{"formula": "CoSbS₃", "sg": "#148", "xc": "HSE06 hybrid DFT", "computed smallest direct gap [eV]": 1.51}
{"formula": "CsLa12Zn6Ge5AsO13", "sg": "P2/m", "xc": "HSE06 hybrid DFT", "computed band gap [eV]": 0.14}
{"formula": "α-ThC2", "sg": "C2/c", "case": "interstitial He", "xc": "r2SCAN meta-GGA", "remark": "in a cell of 18 atoms", "binding energy of an extra helium atom to the host lattice [eV]": -1.96, "volume change on inserting one He atom [Å³]": 9.8}
{"formula": "Y2Cu2O5", "sg": "Pna21", "xc": "r2SCAN+U", "V/N [Å3/atom]": 13.1, "experiment": "volume 13.14 Å³/atom (diffraction)"}
{"formula": "SnNi₄Sc", "sg": "#216", "xc": "GGA-PBEsol", "V/N [Å3/atom]": 13.2, "experiment": "volume 13.67 Å³/atom (diffraction)"}
{"formula": "CsRbP2S6", "sg": "Pmmn", "xc": "HSE06 hybrid DFT", "computed smallest direct gap [eV]": 2.93, "computed E_g (with SOC) [eV]": 2.92}
{"formula": "Mg₈Ge₃SiO₁₆", "sg": "#115", "xc": "HSE06 hybrid DFT", "computed band gap [eV]": 5.55}
{"formula": "In₂Ni₂O₇", "sg": "#2", "xc": "r2SCAN meta-GGA", "V/N [Å3/atom]": 13.0}
{"formula": "CeZrAs2", "sg": "R-3m", "xc": "r2SCAN meta-GGA", "D_calc [g/cm3]": 6.70, "energy relative to competing phases [meV atom⁻¹]": 22, "atomisation energy per atom [eV per atom]": 5.37, "electronic density of states at the Fermi level N(E_F) [per eV per atom]": 0.70}
{"formula": "Tc₄Ti₂Sc(21-37) slab", "sg": "#166", "xc": "r2SCAN meta-GGA", "γ_surf [J/m²]": 2.75}
{"formula": "MgNiO3", "sg": "P-31c", "xc": "r2SCAN+rVV10", "V/N [Å3/atom]": 9.2}
{"formula": "Al₆Ga₁₁ZnNi₁₈", "sg": "#189", "xc": "r2SCAN meta-GGA", "elastic shear modulus [GPa]": 81, "Young modulus [GPa]": 205}
{"formula": "V5O12", "sg": "C2", "xc": "r2SCAN+U", "B_0 [GPa]": 46}
{"formula": "InLi₅Te₃", "sg": "#63", "case": "neutral Vac_Te, Te-rich conditions", "xc": "r2SCAN+rVV10", "defect formation energy [eV]": 1.89}
{"formula": "InSe", "sg": "#140", "xc": "HSE06 with spin-orbit coupling", "minimum direct gap minus fundamental gap from HSE06 with spin-orbit coupling [eV]": 0.00, "SOC-induced band gap narrowing (HSE06) [eV]": 0.02}
{"formula": "KTaMoO6", "sg": "Cc", "xc": "HSE06 hybrid DFT", "computed band gap [eV]": 3.69}
{"formula": "HfAuGa", "sg": "P-6m2", "xc": "r2SCAN meta-GGA", "ΔH_f [eV per atom]": -0.57}
{"formula": "Re₄W₂NbTa₃", "sg": "#139", "xc": "r2SCAN meta-GGA", "elastic shear modulus [GPa]": 151, "Young modulus [GPa]": 389}
{"formula": "Sc4B2N3", "sg": "P-3m1", "xc": "r2SCAN meta-GGA", "computed band gap [eV]": 0.00}
{"formula": "Ta₂TiC₂", "sg": "#15", "xc": "r2SCAN meta-GGA", "D_calc [g/cm3]": 11.37, "energy relative to competing phases [meV atom⁻¹]": 121, "atomisation energy per atom [eV per atom]": 7.90, "electronic density of states at the Fermi level N(E_F) [per eV per atom]": 0.55}
{"formula": "CaSn", "sg": "Cmcm", "case": "(010) surface", "xc": "GGA-PBEsol", "γ_surf [J/m²]": 0.45}
{"formula": "Sc₂GeSe₄", "sg": "#227", "xc": "r2SCAN meta-GGA", "r2SCAN-calculated ε_inf": 13.20}
{"formula": "GaAl2As3", "sg": "Pbca", "xc": "r2SCAN+rVV10", "computed band gap [eV]": 1.54}
{"formula": "AlZnSrLiO₄", "sg": "#82", "xc": "r2SCAN meta-GGA", "computed band gap [eV]": 3.75}